DFT results

TiPtGa (P6<sub>3</sub>/mmc, no. 194) | BEEF-vdW | V/N 15.6 Å3/atom
LiNaAlGaS<sub>4</sub> (I-4, no. 82) | WC | V/N 21.6 Å3/atom
orthorhombic LaTaO<sub>4</sub>, -1% uniaxial strain along [010] | PBEsol | V/N 13.4 Å3/atom [lab value: unstrained LaTaO4 (Cmc21): volume = 13.70 Å³/atom (diffraction)]
GaAlBi<sub>2</sub> (I-42d, no. 122) | r²SCAN | V/N 32.2 Å3/atom
Ba2SrP2O6 (C2/m) | PBEsol | V/N 15.5 Å3/atom
Cs2Ba2BiSb (P-4m2) | r2SCAN+D3(BJ)-ATM | V/N 53.1 Å3/atom
W<sub>2</sub>CoCu (Pmm2, no. 25) | PBEsol | V/N 13.1 Å3/atom
L11 PtCu (R-3m, no. 166), at 6 GPa | LDA | V/N 12.8 Å3/atom